First-principles data

Within r²SCAN, M'-YTaO4 [P2/c] (no spin) is found to have an energy of formation of -3.56 eV per atom. As measured, YTaO4 (M' monoclinic, P2/c) has a formation enthalpy of -2067 kJ/mol (powder, 298 K, oxide melt solution calorimetry with literature oxide enthalpies). Within r²SCAN, GdRh₂GeSi [I4mm] is found to have an energy of formation of -1.06 eV per atom. YSbO2S [P2/c] was studied in GGA-PBE, where its energy of formation equals -2.10 eV per atom. Within HSEsol, CsTlIn₂Te₄ [I422] is found to have an energy of formation of -0.63 eV per atom. Within r²SCAN, BaIrAsH [P4/nmm] is found to have an energy of formation of -0.73 eV per atom. Pd₃Sn₇Sb₂ [P-3m1] was studied in r²SCAN, where its energy of formation equals -0.22 eV per atom. Within HSE06, Lu₂MgZrO₆ [Cmc2₁] is found to have an energy of formation of -3.42 eV per atom. Within r2SCAN+rVV10, Rb₂Pb₂S₃ [C2/c] is found to have an energy of formation of -0.96 eV per atom. β-PbO2 [P42/mnm] was studied in r²SCAN, where its energy of formation equals -0.96 eV per atom. As measured, it has a formation enthalpy of -277.4 kJ/mol (plattnerite, 298.15 K). NbFe₄Al₅ [C2/m] was studied in GGA-PBEsol, where its energy of formation equals -0.35 eV per atom. Within r2SCAN+U, LiCo₂O₄ [Imma] is found to have an energy of formation of -1.40 eV per atom. Li4Fe3TiO8 [C2/m] was studied in r2SCAN+U, where its energy of formation equals -2.19 eV per atom.